{"compound": "wurtzite CdTe", "space_group": "P63mc", "method": "PBE+D3", "calculated minimum vertical band gap [eV]": 0.695, "measured": "CdTe (P63mc): band gap 1.47 eV (film, UV-Vis absorption)"}
{"compound": "In3AlO6", "space_group": "#8", "method": "GGA-PBEsol", "formation energy from the elements [eV per atom]": -1.92}
{"compound": "Cs2AgInBr3Cl3", "space_group": "#42", "method": "GGA-PBEsol", "formation energy from the elements [eV per atom]": -1.37}
{"compound": "AuSn2(001) slab", "space_group": "#139", "system": "thickness t = 6.5 Å", "method": "DFT-LDA", "work function [eV]": 4.67}
{"compound": "Fe", "system": "(001) thin film, around 8 angstroms thick, outermost iron swapped out for cobalt", "method": "DFT-LDA", "remark": "doubtful: the cells may be in different spin or electronic states, so their differences needn't come from the stated change", "magnetic moment [μB per atom]": 2.05}
{"compound": "ScZnAlO4", "space_group": "R3m", "system": "Ag substituting for Zn, 1 in 4", "method": "GGA-PBEsol", "substitution energy E_sub [eV]": 4.06}
{"compound": "RbLiF2", "space_group": "#15", "method": "GGA-PBEsol", "V/N [Å3/atom]": 15.5, "measured": "volume 15.92 Å³/atom (diffraction)"}
{"compound": "GeSi2N4(010) slab", "space_group": "#11", "system": "thickness t = 4.4 Å", "method": "PBE+D3", "calculated minimum vertical band gap [eV]": 0.743}
{"compound": "TiRuO3", "space_group": "#161", "method": "revPBE", "electron effective mass m* [m_0]": 1.47}
{"compound": "TiAl", "system": "(110) thin film, approx. thickness: 10 Å, orientation: {100} (parent cubic basis), substitution: Si for outermost Al", "method": "GGA-PBE", "work function [eV]": 3.67}
{"compound": "MnSbS2Br(010) slab", "space_group": "#12", "system": "thickness t = 7.6 Å", "method": "GGA-PBE", "maximum atom-resolved spin moment [μ_B]": 4.625}
{"compound": "Cd2PI", "space_group": "P3m1", "method": "GGA-PBEsol", "V/N [Å3/atom]": 30.8}
{"compound": "KO3Br", "space_group": "R3m", "system": "(11-20) surface, 9.1 Å film", "method": "r2SCAN meta-GGA", "electron affinity [eV]": 2.06}
{"compound": "Y2Sc2InN5", "space_group": "#166", "method": "GGA-PBEsol", "calculated width of the largest electronic gap close to EF [eV]": 0.509, "calculated HOMO-LUMO energy gap ΔEHL [eV]": 0.509}
{"compound": "Ca4P2O(100) slab", "space_group": "#139", "system": "thickness t = 11.1 Å", "method": "GGA-PBEsol", "avg. NN distance rNN [Å]": 2.495, "vertical distance between the film's topmost and bottommost nuclei [Å]": 9.385, "minimum atomic pair distance r_min [Å]": 2.229}
{"compound": "Mg6CdZnO8", "space_group": "P4/mmm", "system": "neutral Mg vacancy (site 3 of 3), 32-atom cell", "method": "GGA-PBEsol", "remark": "doubtful: the moment doesn't fit the electron count, so bands are partly filled on this k-mesh", "calculated width of the largest electronic gap close to EF [eV]": 1.596, "calculated HOMO-LUMO energy gap ΔEHL [eV]": 0.000}